DFT results

A15 wolfram(111) slab, 6.9 Å thick
functional: PBE
D(E) averaged from about 0.2 eV below to about 0.2 eV above E_F: 1.008 states/eV per atom

AlIn2As3(100) slab [No. 119], 6.4 Å thick
functional: PBE
E_surf: 0.56 J m⁻²

W2CaBaO8 [No. 82]
functional: PBEsol
polycrystalline shear wave velocity: 2.042 km s⁻¹
Θ_D (elastic): 278.5 K

Pt2Pd2GeSi3 [Pm], Al substituting for Ge, 1 in 4
functional: PBEsol
energy of substitution: -0.97 eV

Ni9PtFe2 [No. 123]
functional: PBEsol
D(E) averaged from about 0.4 eV below to about 0.4 eV above E_F: 1.079 states/eV per atom
spin polarization near the Fermi level: -55.06 %
maximum local spin moment: 2.845 μB

2H-aluminum monophosphide(10-10) slab, 10.1 Å thick
functional: PBE
VBM depth below vacuum: 5.70 eV

caesium chloride, (110) surface slab, approx. thickness 8 Å, Rb instead of the outermost Cs
functional: PBEsol
computed lowest direct band-gap energy E_dir: 4.370 eV

LiBGeO4(100) slab [No. 82], 11.4 Å thick
functional: PBE
computed electronic band gap: 3.42 eV

NiIrGe2(100) slab [No. 31], 3.6 Å thick
functional: PBE
E_surf: 1.14 J m⁻²

IrTe2 [P-3m1]
functional: SevenNet-0 (machine-learned potential)
volume per atom: 25.1 Å³ per atom
experimental value: IrTe2 (C2): volume 23.77 Å³/atom (100 K, diffraction)

BiSb3Se2Te4 [Cm]
functional: r²SCAN+D3(BJ)
remark: doubtful: the gap is so narrow that the bands may be inverted
hole effective mass (harmonic mean over directions): 0.111 m_e

Pb2SeTe [R-3m], (11-20) surface, 9.0 Å film
functional: HSE06
VBM depth below vacuum: 5.17 eV

Li2NaSb [No. 186]
functional: LDA
remark: doubtful
mean clamped-ion dielectric constant: 8.027
directionally averaged long-wavelength refractive index: 2.833

MnP-type PtGe [Pnma], (001) surface, 9.3 Å film
functional: PBE
E_surf: 1.08 J m⁻²

CoRuSi2(100) slab [No. 4], 13.8 Å thick
functional: LDA
computed electronic band gap: 0.00 eV

In6PAs3Sb2 [No. 25], neutral missing Sb atom (site 2 of 2), 24-atom cell, chemical potentials of the pure elements
functional: MACE-MPA-0 (machine-learned potential)
formation enthalpy: 1.60 eV

Li3AlGa2O6 [C2/m]
functional: PBEsol
static relative permittivity: 14.4

NaCl-type sodium iodide(110) slab, 4.5 Å thick
functional: vdW-DF-cx
VBM depth below vacuum: 5.87 eV
experimental value: NaI (Fm-3m): ionisation energy 7.26 eV (photoelectric threshold)

Al4CuRu [No. 97], Zn incorporated on the Cu sublattice, 1/4 substitution
functional: TPSS
D(E) averaged from about 0.4 eV below to about 0.4 eV above E_F: 0.478 states/eV per atom

TiZr2HfO8 [No. 82], neutral missing O atom (4-fold site), 24-site supercell
functional: PBEsol
maximum atomic displacement in the host lattice: 0.232 Å

ordered Sc0.25Al0.75N [No. 221], neutral missing Al atom, 32-atom cell, chemical potentials of the pure elements
functional: PET-OMat-S (machine-learned potential)
formation enthalpy: 6.52 eV

MoW2Si6 [No. 21]
functional: PET-OMAD-S (machine-learned potential)
ΔE_f: -0.45 eV per atom

AlFe2BiO6 [No. 146], Ti incorporated on the Bi sublattice, 1/4 substitution
functional: HSE06
computed largest gap near E_F: 1.898 eV
computed ε(lowest unoccupied) − ε(highest occupied): 0.220 eV
total spin moment per cell: 1 μB
maximum local spin moment: 3.958 μB

NiSi, (001) film, about 11 Å thick
functional: PBE
E_vac − E_F: 4.40 eV

ordered Cs0.5Li0.5Br [No. 129]
functional: revPBE+D3(BJ)
volume per atom: 33.6 Å³ per atom

Ti2Hf(100) slab [No. 12], 5.3 Å thick
functional: PBE
E_vac − E_F: 3.43 eV

ZrHfGeSiO8 [No. 6]
functional: PBE
volume per atom: 10.9 Å³ per atom

Zn4CdSSe4(100) slab [No. 44], 6.1 Å thick
functional: PBE
E_vac − E_CBM: 3.91 eV

tin monocarbide [No. 156], B incorporated on the C sublattice (site 1 of 3), 1/12 substitution
functional: r2SCAN
D(E) averaged from about 0.4 eV below to about 0.4 eV above E_F: 0.083 states/eV per atom

InAl2BP4 [P3m1], (11-20) surface, 5.6 Å film
functional: PBE0@PBE
computed electronic band gap: 1.76 eV

TaFeN2 [No. 187]
functional: PBE
D(E) averaged from about 0.2 eV below to about 0.2 eV above E_F: 0.327 states/eV per atom
spin polarization near the Fermi level: 48.51 %
maximum local spin moment: 3.010 μB

CdAl3Mg3 [No. 8]
functional: optB86b-vdW
remark: doubtful: it includes the strain energy of another functional's geometry
enthalpy of mixing ΔH_mix from the C2/m end members Mg3Al4 and Mg3Cd4: 13.35 meV per atom